{"compound": "Co4Pt5Zn", "space_group": "P4/mmm", "system": "Fe_{Pt} (site 1 of 3), Fe doping level: 5%", "method": "r²SCAN", "remark": "doubtful: differences from other cells or methods may come from unequal k-meshes, smearings or other settings", "net spin magnetisation per cell [μ_B]": 41.55}
{"compound": "Hf2ZrCN2", "space_group": "Immm", "method": "r²SCAN", "density of states within about 0.2 eV of the Fermi energy [states/eV per atom]": 0.260}
{"compound": "MgBeSn2As4", "space_group": "I-4", "method": "PBEsol", "bulk modulus B0 [GPa]": 59}
{"compound": "TaMn2Ge", "space_group": "Fm-3m", "method": "PBEsol", "density of states within about 0.2 eV of the Fermi energy [states/eV per atom]": 0.849, "average vF [10⁵ m/s]": 2.118, "spin polarization around the Fermi energy [%]": -63.73, "largest local spin magnetic moment μ_spin [μ_B]": 0.541}
{"compound": "KLi2As", "space_group": "Pmmn", "experiment": "a = 4.458, b = 6.715, c = 6.27 Å (on the paper's own axes)", "method": "r²SCAN", "cell parameter a [Å]": 4.445, "unit cell dimension b [Å]": 6.670, "unit cell dimension c [Å]": 6.278}
{"compound": "TiMo2Si2C5", "space_group": "R3m", "system": "vanadium atom occupying a Ti lattice site, 1-in-4 replacement", "method": "SevenNet-l3i5 (machine-learned potential)", "ΔE_sub [eV]": 0.7}
{"compound": "BaPd2Au(10-10) slab", "space_group": "R-3m", "system": "5.3 Å slab", "method": "r²SCAN", "E_surf [J m⁻²]": 1.0}
{"compound": "TiMn2S6", "space_group": "C2/m", "method": "LDA", "remark": "doubtful: it includes the strain energy of another functional's geometry", "ΔEf [eV per atom]": -0.8}
{"compound": "FrLuS2(11-20) slab", "space_group": "R-3m", "system": "4.0 Å slab", "method": "HSE06", "computed min. direct gap [eV]": 3.712}
{"compound": "ordered PdGa0.25Al0.75", "space_group": "R3", "system": "N_{i} (q = 0), 32-atom cell, chemical potentials of the pure elements", "method": "HSE06", "remark": "doubtful: it includes the strain energy of another functional's geometry", "defect formation enthalpy ΔHf [eV]": 2.4}
{"compound": "Si11C", "space_group": "P-4m2", "system": "Cu_{i} (q = 0), 48-atom simulation cell", "method": "vdW-DF3-opt2", "density of states within about 0.4 eV of the Fermi energy [states/eV per atom]": 0.116}
{"compound": "TiAu9", "space_group": "C2/m", "system": "Pd_{Au} (site 2 of 5), 1-in-27 replacement", "method": "PBEsol", "ΔE_sub [eV]": -0.4}
{"compound": "Co4NiCu2", "space_group": "R3m", "system": "Ir_{Co} (next to 6 Co, 3 Cu and 3 Ni), Ir doping level: 25%", "method": "PBEsol+DMFT", "largest paramagnetic-state d-shell local moment at long times [μ_B]": 1.096, "max. instantaneous d moment [μ_B]": 1.691}
{"compound": "molybdenum mononitride", "space_group": "P63/mmc", "system": "Fe_{Mo} (site 2 of 2), 1-in-16 replacement", "method": "vdW-DF2", "density of states within about 0.4 eV of the Fermi energy [states/eV per atom]": 0.417, "spin polarization around the Fermi energy [%]": 0.63, "net spin magnetisation per cell [μ_B]": 3.751, "largest local spin magnetic moment μ_spin [μ_B]": 3.035}
{"compound": "WFe4Zn", "space_group": "F-43m", "system": "Fe_{Zn} (q = 0), 24-atom cell, chemical potentials of the pure elements", "method": "OFR2", "remark": "doubtful: it includes the strain energy of another functional's geometry", "defect formation enthalpy ΔHf [eV]": 0.1}
{"compound": "HfZr2Fe", "space_group": "Cmc21", "method": "SevenNet-0 (machine-learned potential)", "ΔEf [eV per atom]": -0.1}